DFT results

[DFT (PBE)] TiWMoAl (F-43m) (remark: without LO-TO splitting): highest Γ-point phonon frequency = 326 cm^-1
[PBE+D3(BJ)] Ga2SeS (P-6m2) (remark: without LO-TO splitting): highest Γ-point phonon frequency = 341 cm^-1 [experimental value: GaSe0.5S0.5 (alloy, layered hexagonal, P63/mmc): highest zone-centre phonon = 340 cm⁻¹ (Raman spectroscopy)]
[PET-OMat-S (machine-learned potential)] NiCoRuSi6 (P3m1) (remark: without LO-TO splitting): highest Γ-point phonon frequency = 361 cm^-1
[MACE-MPA-0 (machine-learned potential)] InBP2 (R3m) (remark: without LO-TO splitting): highest Γ-point phonon frequency = 595 cm^-1
[PET-MAD-S 1.6+D3(BJ) (machine-learned potential)] InScLu2N4 (R3m) (remark: without LO-TO splitting): highest Γ-point phonon frequency = 637 cm^-1
[DFT (r2SCAN)] Al5P3As2 (I-4m2), -2.25% equibiaxial strain in (110) (remark: without LO-TO splitting): highest Γ-point phonon frequency = 469 cm^-1
[DFT (LDA)] ZnCdO2 (P-4m2), +2.4% equibiaxial strain in (001) (remark: without LO-TO splitting): highest Γ-point phonon frequency = 505 cm^-1
[DFT (LDA)] hexagonal close-packed Os, +2% equibiaxial strain in (11-20) (remark: without LO-TO splitting): highest Γ-point phonon frequency = 195 cm^-1